DFT results

PET-MAD-S 1.6 (machine-learned potential) run on Cd3F2Br4 in I4/mmm finished: cell volume per atom = 30.1 Å3/atom
PBE+D3(BJ) run on Sn2S3Se in Pmc21 finished: cell parameter a = 3.712 angstrom, lattice parameter b = 6.421 angstrom, length of lattice vector c = 11.80 angstrom
DFT (r2SCAN) run on MgAl3 in P63/mmc finished: cell volume per atom = 17.2 Å3/atom
PBE+D3 run on Mg5CdO6 in C2/m (remark: doubtful: it includes the strain energy of another functional's geometry) finished: formation energy per atom = -2.43 eV/atom
PET-OMat-S (machine-learned potential) run on Cs2TiCl3Br3 in R3m finished: B_0 = 8 GPa
DFT-PBEsol run on MgSiAs2 in Pna21 finished: calculated minimum direct band gap = 1.429 eV [experiment: MgSiAs2 (I-42d): band gap 1.83 eV]
DFT (LDA) run on AlCu in P4/mmm finished: electronic density of states near the Fermi level (within about 0.2 eV) = 0.324 states/eV per atom, average Fermi velocity = 9.756 10⁵ m/s
r2SCAN+rVV10 run on MgHg4Te5 in I-4m2, (1 0 0)-oriented surface, 6.9 Å thick layer (remark: doubtful: it includes the strain energy of another functional's geometry) finished: E_surf = 0.31 J/m2
DFT-PBE run on HfTiN in Cmmm, (0 1 0)-oriented surface, 15.1 Å thick layer finished: nearest-neighbor distance averaged over all atoms = 2.136 angstrom, film thickness t from the outermost nuclear positions = 14.17 angstrom, minimum distance between any two atoms = 2.090 angstrom
DFT-PBEsol run on Na2TaNbO6 in R3 finished: G_Hill = 66.04 GPa, Hill-averaged Young's modulus = 168.7 GPa, elastic tensor component C11 = 232.3 GPa, elastic tensor component C12 = 74.29 GPa, elastic tensor component C13 = 76.21 GPa, elastic tensor component C33 = 218.2 GPa
DFT-PBEsol run on TiNbRu2 in Fm-3m, (1 1 0)-oriented surface, 4.4 Å thick layer finished: E_surf = 2.35 J/m2
revPBE run on SrLaGe4 in P6/mmm, (11-20)-oriented surface, 4.4 Å thick layer (remark: doubtful: it includes the strain energy of another functional's geometry) finished: E_surf = 0.46 J/m2
DFT (r2SCAN) run on CdP2SnS6 in R-3, ultrathin sheet, 1L nanosheet finished: IP = 5.86 eV
Stillinger-Weber (force field) run on ZnHg2S2Se in P1 finished: G_Hill = 25.38 GPa, Hill-averaged Young's modulus = 67.80 GPa, max. Γ phonon freq. (computed cell) = 421.3 cm⁻¹, excess enthalpy over a mechanical mixture of Cm Hg3S2Se and Cm Zn3S2Se = 8.981 meV atom⁻¹
DFT-PBEsol run on CuFeTi2O6 in R3, neutral vacancy on the titanium sublattice (site 1 of 2), calculated in a cell of 40 atoms finished: mean radial shift ⟨Δr⟩ of the defect's first neighbours (negative if inward) = 0.219 angstrom, largest displacement magnitude among host-lattice atoms = 0.327 angstrom
MACE-MPA-0 (machine-learned potential) run on Mg4ZnO5 in Immm finished: G_Hill = 99.81 GPa, Hill-averaged Young's modulus = 245.8 GPa, VRH Poisson's ratio = 0.232, polycrystalline longitudinal elastic wave velocity v_l = 8.316 km s⁻¹, speed of sound (shear waves, polycrystal) = 4.915 km s⁻¹, θ_D from the mean sound velocity = 758.8 K
DFT-PBE run on NiFe in R-3m, (11-20)-oriented surface, 8.7 Å thick layer (remark: doubtful: it includes the strain energy of another functional's geometry) finished: E_surf = 2.59 J/m2
HSE06@PBE run on NaCl-type RbH, (1 1 0)-oriented surface, 12.6 Å thick layer finished: IP = 3.86 eV
PBEsol+D3 run on 4H-SnS2, ultrathin sheet, 1L nanosheet finished: calculated minimum direct band gap = 1.763 eV [experiment: bulk SnS2 (CdI2 type (C6), P-3m1): smallest direct gap 2.88 eV (direct transition, optical absorption)]
HSE06@PBE run on InGaS2 in P-3m1, sheet, 3 layers finished: calculated minimum direct band gap = 2.141 eV
DFT-PBEsol run on C54 TiSi2 in Fddd, (001) surface, 8.4 Å film finished: calculated bandgap = 0.00 eV [experiment: bulk TiSi2 (Fddd): band gap 0 eV (a metal, no gap)]
SevenNet-0 (machine-learned potential) run on MnFeNi2 in Pmmm (remark: not the ground state) finished: lowest zone-center optical phonon frequency (negative if imaginary) = 112.0 cm⁻¹
DFT-PBE run on InSb, (110)-oriented slab, ~11 Å thick, outermost Sb replaced by Bi finished: IP = 4.09 eV
DFT (r2SCAN) run on PtGe, (010) film, about 7 Å thick finished: WF = 4.84 eV